Simulation summary

Calculations on AlPtCaSr in R3m with HSE06 yield a density of states within about 0.2 eV of the Fermi level of 0.604 states/eV per atom and a mean Fermi velocity of 5.540 10⁵ m/s.
Calculations on P at the As position in Ag3AsS4 in I-42m (substitution level 1/5) with r2SCAN yield a lattice constant a of 5.714 Å, a lattice constant c of 11.04 Å, a mean distance from the doped site to its 4 nearest neighbours of 2.067 Å and a change in volume per atom of -0.929 %.
With MACE-MPA-0+D3(BJ) (machine-learned potential), we obtain for the neutral O vacancy (site 4 of 4) in TaLa2KO6 in C2/m (40-site supercell, all Δμ = 0 relative to the elemental phases) a formation energy of 6.60 eV.
Calculations on FeNaCs2H6 in P-3m1 with PBEsol yield a volume of 18.1 Å³/atom.
With r2SCAN, we obtain for the K2CsSb (110) surface in Fm-3m (9.1 Å thick film) an ionization potential of 2.66 eV. Measurements on K2CsSb (Fm-3m) find an ionisation energy of 1.9 eV (film, photoemission threshold).
Calculations on the AgRuTi4 (110) surface in P4/mmm (6.4 Å thick film) with PBEsol yield a surface energy of 2.23 J/m2.
With TM, we obtain for the Ca2PN3 (001) surface in Cmce (16.8 Å thick film) an ionization potential of 4.09 eV.
Calculations on a freestanding sheet of Nb2TiSnS8 in C2 (1L) with BEEF-vdW yield a formation energy of -0.87 eV/atom.
With HSE06, we obtain for the Ga2Ru (001) surface in Fddd (6.5 Å thick film) a computed band gap of 0.00 eV. Experiment gives bulk Ga2Ru (Fddd) a band gap of 0.42 eV.
With PBEsol, we obtain for the Ni2PdPt (11-20) surface in R3m (4.0 Å thick film) a surface energy of 2.24 J/m2.
With PBEsol, we obtain for the (110) surface of Ti4Mo in I4/m (10.1 Å film) a surface energy of 1.84 J/m2.
Calculations on the SnZnBa2 (010) surface in P21/m (7.2 Å thick film) with PBEsol yield a surface energy of 0.58 J/m2.
With PBEsol, we obtain for Ag2CoNb4 in Cmmm a longitudinal speed of sound in a polycrystal of 5.671 km/s, a transverse speed of sound in a polycrystal of 3.004 km/s and an elastic Debye temperature of 395.3 K.
With OFR2, we obtain for Sn4Fe4Ru3OsZr4 in P-43m (remark: doubtful: it includes the strain energy of another functional's geometry) a formation energy of -0.35 eV/atom.
Calculations on a (11-20)-oriented film of CrLaAs2 (thickness ≈ 8 Å, indices referred to the ordered cell) with r2SCAN yield a magnetic moment of 0.76 μB/atom.
With PBEsol, we obtain for Co11Si5 in Pm-3m a magnetic moment of 0.69 μB/atom.
With HSE06, we obtain for a (010)-oriented film of PdMgF4 (~13 Å slab cut parallel to the {110} planes of the tetragonal parent structure) a computed band gap of 0.00 eV.
Calculations on Zr at the Hf position in HfAsP in P4/nmm (substitution level 1/8) with r2SCAN (remark: doubtful: the cells may differ in a second way, such as a distortion that only some of them made, so their differences needn't come from the stated change) yield a mean distance from the doped site to its 9 nearest neighbours of 2.791 Å.
Calculations on the HgCd4SeTe4 (010) surface in Cm (6.8 Å thick film) with LDA yield a surface energy of 0.35 J/m2.
With HSE06, we obtain for orthorhombic InS in Pnnm a computed band gap of 1.64 eV. Measurements on it find a band gap of 2.07 eV (β, orthorhombic, indirect).
With r2SCAN, we obtain for SrLaPt2As2 in P-3m1 a density of states within about 0.2 eV of the Fermi level of 0.235 states/eV per atom.
With PBEsol, we obtain for Mn at the Au position (next to 9 Au and 3 Sn) in ζ′-SnAu5 (substitution level 1/20) (remark: doubtful) a density of states within about 0.4 eV of the Fermi level of 0.304 states/eV per atom and a net spin moment of the cell of 4.663 μB.
With r²SCAN+rVV10, we obtain for Bi4Se4TeS in C2/m a formation energy of -0.38 eV/atom.
With PBEsol+DMFT, we obtain for the Al3Co2Mn (110) surface in P4/mmm (4.0 Å thick film) a largest lasting moment of a d shell in the paramagnet of 3.091 μB and a largest instantaneous moment of a d shell of 3.332 μB.
Calculations on the neutral Cu vacancy (site 1 of 2) in Cu2NiPt in I-4m2 (32-site supercell) with r2SCAN yield a mean outward shift of the defect site's first shell of neighbours of -0.030 Å and a largest shift of a host atom of 0.062 Å.
With HISS, we obtain for the Ga2PBi (110) surface in I-42d (4.2 Å thick film) an ionization potential of 5.48 eV.
Calculations on the GaFe6 (10-11) surface in R-3m (10.2 Å thick film) with HSE06 yield a work function of 3.68 eV.
With PBEsol+SOC, we obtain for Fe2P2O7 in C2/m a largest spin moment on one atom of 3.609 μB and a largest orbital moment on one atom, in size of 0.038 μB.
Calculations on Cu4Ni in I4/m with PBEsol yield a volume of 11.1 Å³/atom.
Calculations on RhBr3 in C2/m with HISS yield an electron effective mass of 1.15 m_e.
Calculations on the (11-20) surface of Ca2LaZn2Ga2 in R-3m (4.4 Å film) with HSE06 yield a computed band gap of 0.00 eV.
Calculations on a neutral Sb vacancy in Sc6Sb2P in P-62m (27-atom cell) with vdW-DF3-opt1 (remark: doubtful: the average over energy may be far from the value at the Fermi level itself, and can even change the other way) yield a density of states within about 0.4 eV of the Fermi level of 1.236 states/eV per atom.